Compound  Symmetry  Case  measured  Theory  Remark  Result
SnZrBa₂O₆  No. 123  +1.5% biaxial strain in the (100) plane  -  WC  -  E(ε) − E(0) 6.806 meV/atom; mean biaxial stress (tension positive) 4.895 GPa
SnHfO₄  No. 115  -  -  GGA-PBE  -  computed band gap 1.89 eV
CuLiSb  No. 186  -  -  GGA-PBEsol  -  lowest optical phonon frequency at Γ (imaginary shown as negative) 47.61 cm^-1
ZnMgO₂  No. 166  -4.5% biaxial strain in the (0001) plane, other dimensions held  ZnMgO2 (alloy, P63mc): band gap = 4.5 eV (film)  PBE0@PBE  -  computed band gap 5.84 eV
MgSnO₂  No. 8  -  -  LDA  -  computed smallest direct gap 2.026 eV
TiW5N6  C2/m  -  -  PET-OMat-S (machine-learned potential)  without LO-TO splitting  highest-frequency Γ mode without LO–TO splitting 672 cm^-1
AuCl  No. 186  -  -  r²SCAN  -  conduction-band effective mass 0.21 m0
Sn₃SrBa₂O₉  No. 65  -  -  rigid-ion Morse (force field)  -  lowest optical phonon frequency at Γ (imaginary shown as negative) 87.28 cm^-1
Nb2CN  R-3m  +3.6% biaxial strain in the (0001) plane  -  LDA  -  DOS near EF (about ±0.2 eV) 0.448 states/eV per atom; E(ε) − E(0) 42.48 meV/atom; mean biaxial stress (tension positive) 17.80 GPa
GeSi₇C₈  No. 160  -0.8% biaxial strain in the (0001) plane  -  PET-OMat-S (machine-learned potential)  -  V/N 10.5 Å³ per atom
MoSeTe  -  ultrathin sheet, +1.2% biaxial strain in its plane  -  LDA  -  E(ε) − E(0) 3.311 meV/atom; avg. in-plane σ2D (tension > 0) 1.494 N/m
ZrPbS₃  No. 62  -2.4% biaxial strain in the (010) plane  unstrained ZrPbS3 (Pnma): volume = 23.63 Å³/atom (diffraction)  PET-OMAD-S (machine-learned potential)  -  V/N 22.3 Å³ per atom
NiSe  No. 225  -  -  revTPSS  -  computed band gap 0.00 eV
GeSi₅N₈  No. 82  +2% biaxial strain in the (110) plane, other dimensions held  -  GLLB-SC  -  conduction-band effective mass 0.48 m0
Zr2Si4C5  R-3m  -  -  LDA  doubtful: it includes the strain energy of another functional's geometry  formation energy per atom -0.21 eV per atom
Sn₃S₂Se₄  No. 12  -  -  PBE+D3(BJ)  -  formation energy per atom -0.43 eV per atom
Sc2In3AlN6  Pm  +2% uniaxial strain along [100]  -  r²SCAN  -  conduction-band effective mass 0.33 m0
MoWTe4  P-6m2  -  -  SCAN  -  computed smallest direct gap 1.013 eV
GeC  R-3m  -  -  GFN1-xTB (tight binding)  without LO-TO splitting  highest-frequency Γ mode without LO–TO splitting 941 cm^-1
MoNbSSe₃  No. 156  -  -  r2SCAN+rVV10  -  DOS near EF (about ±0.2 eV) 0.443 states/eV per atom
TiZrBa₂O₆  No. 99  -  -  MACE-MPA-0 (machine-learned potential)  -  V/N 14.3 Å³ per atom
InTaS₂  No. 194  -  -  r²SCAN  -  V/N 21.0 Å³ per atom
SnGeSeTe  Pm  -  -  rev-vdW-DF2  -  V/N 27.9 Å³ per atom
TiZrPb₂O₆  No. 25  -  -  PBEsol0  -  computed smallest direct gap 4.376 eV